Q: What does TASK give for BiSnF5 in No. 15 (remark: doubtful)?
A: The hole mass (harmonic mean over directions) is 0.863 m_e.

Q: What does HSE06 hybrid DFT give for InAlO2 in No. 107?
A: The volume is 15 Å³/atom.

Task: estimate the LAK result for HgCd2SeTe2 in No. 8.
Answer: electron effective mass 0.06 m_e

Task: estimate the r²SCAN+D3(BJ) result for La2MgSiO6 in No. 148.
Answer: lowest optical phonon at the zone centre (negative if imaginary) 42.10 cm⁻¹, mean electronic relative permittivity 4.371, long-wavelength refractive index (mean over directions) 2.091 and birefringence (extraordinary less ordinary index) -0.016

Task: estimate the r2SCAN meta-GGA result for YCuTe2 in No. 160.
Answer: hole mass (harmonic mean over directions) 0.339 m_e

Q: What does DD-r²SCANH give for MgSe in No. 136?
A: The calculated band gap is 4.5 eV.
Experiment gives MgSe (zinc blende, F-43m) a band gap of 4.05 eV (300 K).

Q: What does HSE06 hybrid DFT give for Pb3S2Se in P-3m1 (remark: doubtful)?
A: The electron effective mass is 0.16 m_e.

Q: What does HSEsol give for TiPbF6 in No. 225 (using the CaTiF6 cell parameters) (remark: without LO-TO splitting)?
A: The highest zone-center phonon is 758 cm-1.

Task: estimate the DFT-LDA result for CaY2InO in P4/mmm.
Answer: volume 21 Å³/atom

Task: estimate the EAM (force field) result for Ta2WTi in F-43m.
Answer: longitudinal speed of sound in a polycrystal 4.512 km/s, transverse speed of sound in a polycrystal 2.326 km/s and elastic Debye temperature 300.3 K

Q: What does HSE06 hybrid DFT give for AgAuMg2 in No. 225 (input cell with Fm-3m symmetry)?
A: The density of states within about 0.2 eV of the Fermi level is 0.243 states/eV per atom and the mean Fermi velocity is 14.29 10⁵ m/s.

Task: estimate the GGA-PBEsol result for MnP-type PtGe.
Answer: density of states within about 0.4 eV of the Fermi level 0.271 states/eV per atom and highest zone-centre vibration of the computed cell 250.6 cm⁻¹

Q: What does GGA-PBEsol give for B4PAsSb2 in No. 25 (P = 6 GPa)?
A: The volume is 14 Å³/atom.

Q: What does r2SCAN meta-GGA give for In3GaAs4 in No. 164?
A: The lowest optical phonon at the zone centre (negative if imaginary) is 37.38 cm⁻¹.

Q: What does SG4 give for Sc2TeSe in No. 187?
A: The formation energy is -1.4 eV/atom.

Q: What does WC give for Cu3AuNi2 in No. 123 (remark: doubtful: the average over energy may be far from the value at the Fermi level itself, and can even change the other way)?
A: The density of states within about 0.2 eV of the Fermi level is 0.711 states/eV per atom.

Task: estimate the EAM (force field) result for Co2NiPt2Cu in I4/mmm.
Answer: transverse speed of sound in a polycrystal 1.978 km/s and elastic Debye temperature 288.7 K

Q: What does r2SCAN meta-GGA give for GaZnZr2Sc4C2 in No. 139?
A: The volume is 18 Å³/atom.

Task: estimate the DFT-LDA result for AlBN2 in P3m1.
Answer: calculated band gap 4.1 eV

Task: estimate the PBEsol+DMFT result for TiTaC in No. 8.
Answer: largest lasting moment of a d shell in the paramagnet 0.128 μB, largest instantaneous moment of a d shell 1.563 μB and mass enhancement of the quasiparticles 1.091

Task: estimate the SCAN result for Mg3Y3PdSi2 in P-62m.
Answer: calculated band gap 0.0 eV

Q: What does PBEsol+D3(BJ) give for zinc-blende HgSe (uniaxial strain ε = -1.5% along [111]) (remark: without LO-TO splitting)?
A: The highest zone-center phonon is 139 cm-1.
In the lab, unstrained HgSe (F-43m) shows a highest zone-centre phonon of 133 cm⁻¹ (90 K, Raman scattering).

Task: estimate the GGA-PBEsol result for PbMn3 in No. 221 (remark: not the ground state; without LO-TO splitting).
Answer: highest zone-center phonon 247 cm-1

Q: What does DD-RSH-CAM give for TiO2-II?
A: The calculated smallest direct gap is 5.206 eV.
In experiments on TiO2 (anatase, I41/amd), the smallest direct gap is 3.5 eV.

Task: estimate the MACE-MPA-0 (machine-learned potential) result for SrCO3 in No. 160 (uniaxial strain ε = +2% along [1-100]).
Answer: lowest optical phonon at the zone centre (negative if imaginary) 49.50 cm⁻¹

Q: What does HISS+SOC give for SnSiC in No. 8 (using the GeSiC cell parameters)?
A: The calculated band gap is 0.0 eV.

Q: What does GGA-PBEsol give for PtN2 in Pa-3 (+2.4% biaxial strain in the (001) plane, other dimensions held)?
A: The lowest optical phonon at the zone centre (negative if imaginary) is 167.3 cm⁻¹.

Task: estimate the DFT-LDA result for SnCuCa in No. 129.
Answer: volume 22 Å³/atom

Q: What does DFT-LDA give for CdHgS2 in No. 156?
A: The formation energy is -0.5 eV/atom.

Q: What does DFT-LDA give for Pt3S2Se4 in No. 156 (remark: doubtful: it includes the strain energy of another functional's geometry)?
A: The formation energy is -0.4 eV/atom.

Q: What does GGA-PBEsol give for Al2Mo3Nb3 in No. 155 (using the W3Mo3Al2 cell parameters)?
A: The resistivity from phonons at 300 K (in the basal plane) is 73.92 μΩ cm, the resistivity from phonons at 300 K (along c) is 74.87 μΩ cm, the electron-phonon coupling constant λ is 0.712 and the electrons' mean free path at 300 K is 1.919 nm.

Q: What does GGA-PBEsol give for Sr5MgSe6 in C2/m?
A: The static dielectric constant is 15.